cubic MnPtSb in P-43m
functional: WC
net moment: 1.30 μB/atom
observed: MnPtSb (C1b, F-43m): saturation moment per atom 1.38 μB

rhombohedral Fe4SnSi3 in R3, uniaxial [0001] strain of +1%
functional: DFT (PBE)
lattice constant a: 6.463 Å
lattice constant c: 8.339 Å
density: 7.042 g/cm³
mean distance to the nearest neighbour: 2.346 Å
shortest distance from Sn to its first shell of neighbours: 2.537 Å
longest distance from Sn to its first shell of neighbours: 2.905 Å

Nb3WNi4Si4 in Pm, -1.6% biaxial strain in the (001) plane
functional: DFT (PBEsol)
longest distance from Nb to its first shell of neighbours: 3.448 Å
strain normal to the (001) plane: 1.585 %

trigonal TiS2 in P-3m1
functional: PBE+D3(BJ)
volume: 18.0 Å³/atom
observed: volume 19.14 Å³/atom (diffraction)

GeBiInTe4, isolated sheet, in-plane εxx = εyy = -0.5%
functional: SevenNet-l3i5 (machine-learned potential)
energy relative to the unstrained cell: 0.293 meV/atom
mean in-plane stress, positive in tension: -0.409 N/m

orthorhombic PbCd4Se5 in Imm2
functional: PBE+D3(BJ)
remark: doubtful: it includes the strain energy of another functional's geometry
energy of formation: -0.48 eV/atom

monoclinic Co2SSb2O in Pm
functional: DFT-LDA
remark: doubtful
density of states within about 0.2 eV of the Fermi level: 0.243 states/eV per atom

wurtzite AlN in P6_3mc
functional: DFT (PBEsol)
remark: without LO-TO splitting
top optical phonon: 715 cm-1
observed: AlN (F-43m): highest zone-centre phonon 646 cm⁻¹ (film, infrared spectroscopic ellipsometry)

In3NP2 in P3m1
functional: DFT (PBEsol)
energy of formation: 0.01 eV/atom

trigonal MgZnO2 in P3m1, +2% (0001) biaxial strain, out-of-plane dimension fixed
functional: PBE0@PBE
calculated smallest direct gap: 3.995 eV
observed: MgZnO2 (alloy, P63mc): band gap 4.5 eV (film)

rhombohedral Al2AsBi in R3m, in the unit cell of Al2AsSb
functional: PET-OMAD-S (machine-learned potential)
lowest optical phonon at the zone centre (negative if imaginary): 42.14 cm⁻¹

cubic PbS in Fm-3m, in the unit cell of PbSe
functional: r2SCAN meta-GGA
mean distance to the nearest neighbour: 3.089 Å
mean distance from the S site to its 6 nearest neighbours: 3.089 Å

monoclinic MoP2 in C2/m
functional: DFT (PBEsol)
density of states within about 0.2 eV of the Fermi level: 0.225 states/eV per atom

orthorhombic TaReMoP3 in Amm2
functional: optB88-vdW
density of states within about 0.2 eV of the Fermi level: 0.441 states/eV per atom

tetragonal ZrTa2 in I4/mmm, uniaxial [001] strain of +1.5%
functional: PET-MAD-S 1.6 (machine-learned potential)
energy relative to the unstrained cell: 0.540 meV/atom
uniaxial stress, positive in tension: 0.560 GPa

tetragonal HfSnO4 in P-4m2
functional: HSE06@PBE
calculated smallest direct gap: 3.670 eV

tetragonal CdTiO2Te in P4/mmm
functional: MACE-MPA-0 (machine-learned potential)
remark: without LO-TO splitting
top optical phonon: 354 cm-1

LaPd2P2 in I4/mmm
functional: PET-OMat-S (machine-learned potential)
remark: without LO-TO splitting
top optical phonon: 365 cm-1

In2SeS, isolated sheet
functional: HSE06@PBE
remark: doubtful
electron affinity: 4.12 eV

orthorhombic Ca5Ga2As6 in Pbam, at 0.5 GPa
functional: HSE06@PBE
calculated smallest direct gap: 0.736 eV

triclinic CuAlPt2F12 in P-1
functional: r2SCAN meta-GGA
calculated smallest direct gap: 0.807 eV

rhombohedral In6WO12 in R-3
functional: DFT (PBE)
calculated band gap: 2.14 eV

Ca2HfZrO6 in P4/mmm, on the lattice of Sr2HfZrO6
functional: r2SCAN meta-GGA
mean electron mass: 0.54 m_e

monoclinic LuAlTa2O8 in P2
functional: DFT (PBEsol)
volume: 11.2 Å³/atom